Calculated properties

Within DFT-HSE06, MgZn4O5 (P3m1, trigonal) is found to have a calculated direct gap Eg^dir of 2.72 eV. As measured, Zn0.8Mg0.2O (alloy, Fm-3m) has a smallest direct gap of 4.73 eV (film, abstract says band gap). Within DFT-HSE06, Sr2MoO5 (Pnma, orthorhombic) is found to have a calculated direct gap Eg^dir of 3.56 eV. Within DFT-HSE06, orthorhombic antiperovskite Ba3GeO is found to have a calculated direct gap Eg^dir of 0.60 eV and a calculated Eg^SOC of 0.59 eV. Experimentally, it has an optical gap of 0.58 eV (at an unstated temperature, by diffuse reflectance, on a polycrystal) and a band gap of 0.58 eV (orthorhombic inverse perovskite, ceramic, 300 K, diffuse reflectance). Within DFT-HSE06, CdAl4As4Se (R3m, rhombohedral) is found to have a calculated direct gap Eg^dir of 2.34 eV, a crystallographic density Dx of 4.16 g/cc and an energy relative to the most stable decomposition products of 13 meV atom⁻¹.